Calculated properties

Q: What does GGA-PBEsol give for rhombohedral InBNAs (space group R3m) (+1.5% shear, axes [1$\bar{1}$00] and [0001])?
A: The density of states within about 0.2 eV of the Fermi energy is 0.043 states/eV per atom, the elastic strain energy is 0.455 meV/atom and the shear stress σ$_s$ is 0.656 GPa.

Task: estimate the BLYP result for rhombohedral Ti$_2$Se$_3$ (space group R$\bar{3}$c) ((0001) in-plane biaxial strain of -0.5%).
Answer: density of states within about 0.2 eV of the Fermi energy 0.786 states/eV per atom

Q: What does r²SCAN+SOC give for tetragonal SrRuIrAs$_2$ (space group I$\bar{4}$m2)?
A: The density of states within about 0.2 eV of the Fermi energy is 0.347 states/eV per atom.

Task: estimate the HSE06 result for AlB2-type TiB$_2$ (under uniaxial strain of -1.5% in the [11$\bar{2}$0] direction).
Answer: density of states within about 0.2 eV of the Fermi energy 0.100 states/eV per atom, elastic strain energy 4.071 meV/atom and longitudinal stress in uniaxial tension (+) or compression (−) -10.47 GPa

Task: estimate the rVV10 result for rhombohedral MoSe$_2$ (space group R$\bar{3}$m).
Answer: density of states within about 0.2 eV of the Fermi energy 0.372 states/eV per atom and average electron speed at the Fermi level 3.426 10⁵ m/s

Q: What does LDA+SOC give for YCu2In (space group Fm-3m) (on the lattice of HfCu2In)?
A: The density of states within about 0.2 eV of the Fermi energy is 0.292 states/eV per atom and the average electron speed at the Fermi level is 6.932 10⁵ m/s.

Task: estimate the MS-PBEl result for rhombohedral ZnZr$_2$N (space group R$\bar{3}$m).
Answer: density of states within about 0.2 eV of the Fermi energy 0.516 states/eV per atom and average electron speed at the Fermi level 3.723 10⁵ m/s

Task: estimate the LDA result for orthorhombic TiPtPd$_2$ (space group Cmcm) (at the lattice parameters of TiPtNi$_2$).
Answer: density of states within about 0.2 eV of the Fermi energy 0.333 states/eV per atom

Q: What does WC give for tetragonal HfNi (space group P4/nmm)?
A: The density of states within about 0.2 eV of the Fermi energy is 1.169 states/eV per atom and the average electron speed at the Fermi level is 2.012 10⁵ m/s.

Task: estimate the r²SCAN+SOC result for orthorhombic Mg$_2$Cu$_3$Zn$_3$ (space group Amm2).
Answer: density of states within about 0.2 eV of the Fermi energy 0.206 states/eV per atom

Q: What does r²SCAN give for tetragonal ordered Hf$_{0.5}$Ti$_{0.5}$Al (space group P4/mmm) (+4.5% shear, axes [001] and [110])?
A: The density of states within about 0.2 eV of the Fermi energy is 0.722 states/eV per atom, the average electron speed at the Fermi level is 4.527 10⁵ m/s, the elastic strain energy is 12.80 meV/atom and the shear stress σ$_s$ is 5.226 GPa.

Q: What does SCAN give for tetragonal In$_2$PdNi (space group P4/mmm)?
A: The density of states within about 0.2 eV of the Fermi energy is 0.401 states/eV per atom and the average electron speed at the Fermi level is 8.293 10⁵ m/s.

Task: estimate the rVV10 result for trigonal TaMoSSe$_3$ (space group P3m1).
Answer: density of states within about 0.2 eV of the Fermi energy 0.484 states/eV per atom, Voigt–Reuss–Hill shear modulus 26.51 GPa, Young's modulus (Voigt–Reuss–Hill average) 67.63 GPa, elastic stiffness constant C$_{11}$ 160.8 GPa, elastic stiffness constant C$_{12}$ 47.52 GPa and elastic stiffness constant C$_{13}$ 12.71 GPa

Q: What does OFR2 give for tetragonal FeCoNi$_2$ (space group P4/mmm) ((001) in-plane biaxial strain of +1%)?
A: The density of states within about 0.2 eV of the Fermi energy is 0.570 states/eV per atom, the average electron speed at the Fermi level is 3.923 10⁵ m/s, the spin polarisation near the Fermi level is -47.44 %, the max. atomic spin moment m$_s$ is 2.807 μ_B, the elastic strain energy is 2.040 meV/atom and the half-trace of the in-plane stress tensor (compression negative) is 3.321 GPa.

Experimentally, CoFe0.5Al0.5 (Pm-3m) has an ordered moment of 2.68 μB (film, 10 nm, for Fe, 300 K, XMCD sum rules).
Q: What does GGA-PBEsol give for L21 Co$_2$FeAl ((001) in-plane biaxial strain of -3%)?
A: The density of states within about 0.2 eV of the Fermi energy is 0.375 states/eV per atom, the average electron speed at the Fermi level is 4.608 10⁵ m/s, the spin polarisation near the Fermi level is 15.53 %, the max. atomic spin moment m$_s$ is 2.700 μ_B, the elastic strain energy is 17.03 meV/atom and the half-trace of the in-plane stress tensor (compression negative) is -8.036 GPa.

Task: estimate the BLYP result for tetragonal TiAuAl$_2$ (space group P4/mmm).
Answer: density of states within about 0.2 eV of the Fermi energy 0.536 states/eV per atom and average electron speed at the Fermi level 4.470 10⁵ m/s

Task: estimate the r²SCAN result for cubic TiPdNiSi (space group F$\bar{4}$3m).
Answer: density of states within about 0.2 eV of the Fermi energy 0.581 states/eV per atom, average electron speed at the Fermi level 3.387 10⁵ m/s, direction-averaged ω$_p$ 3.748 eV and direction-averaged ρλ 12.96 10⁻¹⁶ Ω m²

Task: estimate the BLYP result for Ca2Zn3 (space group Immm).
Answer: density of states within about 0.2 eV of the Fermi energy 0.615 states/eV per atom

Task: estimate the r²SCAN+D3(BJ)+SOC result for rhombohedral CaZnGe$_2$ (space group R$\bar{3}$m).
Answer: density of states within about 0.2 eV of the Fermi energy 0.465 states/eV per atom

Q: What does LDA give for hexagonal RuPt (space group P$\bar{6}$m2)?
A: The density of states within about 0.2 eV of the Fermi energy is 1.327 states/eV per atom and the average electron speed at the Fermi level is 3.765 10⁵ m/s.

Task: estimate the GGA-PBEsol result for trigonal Sc$_3$AsS$_2$ (space group P$\bar{3}$m1).
Answer: density of states within about 0.2 eV of the Fermi energy 0.434 states/eV per atom, Voigt–Reuss–Hill shear modulus 60.09 GPa, Young's modulus (Voigt–Reuss–Hill average) 150.8 GPa, elastic stiffness constant C$_{11}$ 177.7 GPa, elastic stiffness constant C$_{12}$ 54.61 GPa and elastic stiffness constant C$_{13}$ 74.86 GPa

Task: estimate the N12 result for Hf2PbC (space group P63/mmc) (+0.75% biaxial strain in the (0001) plane).
Answer: density of states within about 0.2 eV of the Fermi energy 0.373 states/eV per atom, elastic strain energy 1.603 meV/atom and half-trace of the in-plane stress tensor (compression negative) 2.169 GPa

Q: What does HSE12s give for rhombohedral Au (space group R$\bar{3}$m)?
A: The density of states within about 0.2 eV of the Fermi energy is 0.247 states/eV per atom and the average electron speed at the Fermi level is 15.30 10⁵ m/s.

Task: estimate the optB86b-vdW+SOC result for cubic LuIr$_4$Au (space group F$\bar{4}$3m).
Answer: density of states within about 0.2 eV of the Fermi energy 1.065 states/eV per atom